First-principles data

With r2SCAN+rVV10, we obtain for the neutral selenium vacancy (V_Se) in rhombohedral InYSe3 in R3m a vacancy-induced change in total magnetic moment of 0.00 μB. Calculations on monoclinic PtMgGd2O6 in P21/c with r2SCAN meta-GGA yield a maximum local moment m_max of 6.85 μB, a μ_0M_s of 0.00 T and an E(lowest non-FM order) − E(FM) of -1 meV per magnetic atom. Calculations on rhombohedral Al2HgSe2 in R-3m with rev-vdW-DF2 yield a magnetic moment per atom of 0.00 μB per atom. With r2SCAN+rVV10, we obtain for orthorhombic ScHgCsTe3(010) surface in Cmcm (remark: about 1.8 eV more on a face of like energy) an EA (semi-local DFT) of 1.46 eV and an ionization energy (IE) calculated with a semilocal XC functional of 2.49 eV. With HSE06 hybrid DFT, we obtain for hexagonal Pb6SiO8 in P63mc a computed energy gap of 3.34 eV. With r2SCAN meta-GGA, we obtain for rhombohedral Ga4Co8Fe3Hf in R-3m an average volume per atom of 11.9 Å³ per atom. Calculations on cubic TiCu3Se4 in P-43m with r2SCAN meta-GGA yield an E_form of -0.65 eV atom⁻¹. Experiment gives Cs3Bi7Se12 (Cm) a volume of 33.29 Å³/atom (293 K, diffraction). Calculations on Cs3Bi7Se12 in Cm with r2SCAN+rVV10 yield an average volume per atom of 33.0 Å³ per atom. With r2SCAN meta-GGA, we obtain for La4AgTe3 in P2/c an E_form of -1.41 eV atom⁻¹. Calculations on tetragonal Ir2Ti2Ca(101) surface in I4/mmm with RPBE yield an oxygen adsorption energy calculated with the RPBE functional of -2.69 eV. Calculations on monoclinic C6H4SBr2 in P21/c with r2SCAN+rVV10 yield an incompressibility of 11 GPa. Experimentally, CdS (phase not stated) has a band gap of 2.42 eV (direct, bulk). Calculations on rock-salt cadmium sulphide in Fm-3m with G0W0 with spin-orbit coupling yield a computed energy gap of 1.36 eV. Calculations on orthorhombic Ti2CaN3(010) surface in Immm with r2SCAN meta-GGA yield an adsorption energy of the undissociated CH4 molecule with the r²SCAN meta-GGA of -0.15 eV. Calculations on trigonal Nb7Ba8O24 in P3m1 with r2SCAN meta-GGA yield an average volume per atom of 14.5 Å³ per atom. Calculations on tetragonal In4Sb3Se(110) surface in I-42m with r2SCAN+rVV10 yield an E_surf of 0.51 J/m2. Calculations on CsZnF4 in C2/c with HSE06 hybrid DFT yield a computed energy gap of 1.85 eV. In the lab, AgSbTe2 (Fm-3m) shows a formation enthalpy of -44.5 kJ/mol (298 K, EMF). Calculations on rhombohedral silver antimony telluride with DFT (PBEsol) yield an E_form of -0.08 eV atom⁻¹. With HSE06 hybrid DFT, we obtain for triclinic V16Zn15CaO48 in P1 (remark: the magnetic order is undecided) a magnetic moment per atom of 0.20 μB per atom. Calculations on hexagonal Ni2MgSb in P63/mmc with r2SCAN meta-GGA yield a G of 62 GPa and an elastic modulus of 156 GPa. In the lab, Ag2S (P21/c) shows a volume of 18.95 Å³/atom (diffraction). With r2SCAN+rVV10, we obtain for orthorhombic Ag2S (silver sulphide) in Cmcm an average volume per atom of 19.4 Å³ per atom. With HSE06 hybrid DFT, we obtain for t-lanthanum vanadate a magnetic moment per atom of 0.00 μB per atom. With r2SCAN+rVV10, we obtain for Cs2KSb2Cl9 in P-3m1 an incompressibility of 16 GPa. Calculations on orthorhombic IrNd2(001) surface in Pnma with the study of adsorption in BEEF-vdW (on RPBE's structures) yield a BEEF-vdW ensemble uncertainty in the H adsorption energy of 0.07 eV, a BEEF-vdW ensemble standard deviation of the CO adsorption energy of 0.20 eV and a standard deviation of E_ads(H) − E_ads(CO) over the BEEF-vdW ensemble of 0.14 eV. Calculations on tetragonal ordered CdTe0.25S0.75 in I-42m with the study of doping limits (r2SCAN+rVV10, against HSE06's band edges) yield a VBM-referenced Fermi energy at the hole-doping limit of 0.04 eV and an n-type Fermi-level pinning position below the conduction band edge of -0.73 eV.